DFT-LDA predicts that Ga (space group R-3m) has a density of states within about 0.4 eV of the Fermi energy of 0.275 states/eV per atom.
GGA-PBEsol gives Cd$_{2}$SnS$_{2}$Se (space group Imm2) (on the lattice of Zn2SnS2Se) a density of states within about 0.2 eV of the Fermi energy of 0.164 states/eV per atom.
EAM (force field) predicts that Ti$_{3}$Cu$_{2}$Al$_{2}$ (space group I4mm) (remark: without LO-TO splitting) has a highest-frequency Γ mode without LO–TO splitting of 277 cm^-1.
PBE+D3 gives ordered In$_{0.75}$Ga$_{0.25}$Se (space group P3m1) a conduction-band effective mass of 0.07 m_e.
DFT-LDA predicts that a two-dimensional crystal of CuBr$_{2}$ has a magnetic moment of 0.2 Bohr magnetons per atom.
GGA-PBEsol predicts that LaPt$_{5}$ (space group P6/mmm) (+0.8% uniaxial strain along [1-100]) (remark: doubtful) has a density of states within about 0.2 eV of the Fermi energy of 0.726 states/eV per atom.
DFT-LDA gives K3OCl (space group Pm-3m) an atomic volume of 25 Å^3/atom.
r²SCAN gives MnTiO$_{3}$-I (on the lattice of ZnTiO3) a magnetic moment of 1.0 Bohr magnetons per atom.
GGA-PBEsol gives wurtzite InP (space group P63mc) (+2% biaxial strain in the (0001) plane) (remark: without LO-TO splitting) a highest-frequency Γ mode without LO–TO splitting of 322 cm^-1. As measured, unstrained InP (zincblende, F-43m) has a highest zone-centre phonon of 308.2 cm⁻¹ (4.2 K, quoted from earlier work).
RPBE predicts that IrPtSi$_{2}$ (space group P2$_{1}$/m) has a density of states within about 0.2 eV of the Fermi energy of 0.133 states/eV per atom.
PET-OMat-S (machine-learned potential) predicts that alpha-LiGaO$_{2}$ (-0.5% uniaxial strain along [0001]) has an atomic volume of 9 Å^3/atom. In the lab, unstrained LiGaO2 (Pna21) shows a volume of 10.75 Å³/atom (diffraction).
PBE+D3(BJ) predicts that Pd$_{3}$Bi$_{2}$AlI$_{2}$ (space group I-4m2) has a density of states within about 0.2 eV of the Fermi energy of 0.386 states/eV per atom.
PBE+U gives B1 MgO a B$_{0}$ of 151 GPa. In experiments on MgO (Fm-3m), the bulk modulus is 162.2 GPa (periclase).
PET-MAD-S 1.6+D3(BJ) (machine-learned potential) predicts that HgZnAsI (space group P3m1) (on the lattice of CdZnAsI) (remark: without LO-TO splitting) has a highest-frequency Γ mode without LO–TO splitting of 252 cm^-1.
GGA-PBE gives Ge$_{5}$C$_{3}$ (space group P3m1) a mass density of 5.614 g/cm3, an average nearest-neighbor distance of 2.011 Å, a lattice parameter a of 3.354 Å and a ⟨d$_{NN}$⟩ (C site, 4-fold coordination) of 1.972 Å.
rev-vdW-DF2 predicts that GeBi$_{2}$P$_{2}$I$_{2}$ (space group R-3m) (on the lattice of GeBi2As2I2) (remark: doubtful: the gap is so narrow that the bands may be inverted) has a hole effective mass (harmonic mean over directions) of 0.049 m_e.
MACE-MPA-0 (machine-learned potential) gives NaBiO$_{2}$ (space group C2/c) (-1.5% uniaxial strain along [001]) an energy relative to the unstrained structure of 1.246 meV per atom and an applied uniaxial stress (σ > 0 for tension) of -1.684 GPa.
r²SCAN predicts that Sr$_{2}$HfZrO$_{6}$ (space group P4/mmm) has a calculated band gap of 4.0 eV.
r2SCAN+D3(BJ) gives Ge$_{2}$SiC (space group P-6m2) (at 1.5 GPa) a lattice parameter a of 3.646 Å, a unit-cell parameter c of 7.021 Å, a mass density of 3.808 g/cm3, an average nearest-neighbor distance of 2.105 Å, a min. Ge–1NN distance of 2.105 Å and a longest Ge–neighbour distance in the first coordination sphere of 2.105 Å.
GGA-PBE gives Zr$_{2}$PbO$_{3}$ (space group P-6m2) (remark: doubtful: it relaxed to a cell whose proportions differ from the given one's by over 8%) a density of states within about 0.2 eV of the Fermi energy of 0.627 states/eV per atom.
SevenNet-l3i5 (machine-learned potential) gives Sr$_{2}$AsF (space group P4/mmm) a B$_{0}$ of 41 GPa.
GGA-PBEsol gives ZrGeO$_{4}$ (space group P4/mmm) (on the lattice of ZrNbO4) an average nearest-neighbor distance of 2.150 Å and a ⟨d$_{NN}$⟩ (Ge site, 8-fold coordination) of 2.141 Å.
rev-vdW-DF2 gives ordered Ge$_{0.5}$Si$_{0.5}$C (space group R3m) an atomic volume of 15 Å^3/atom.
r²SCAN predicts that YLuO$_{3}$ (space group R32) has a calculated minimum vertical band gap of 4.840 eV.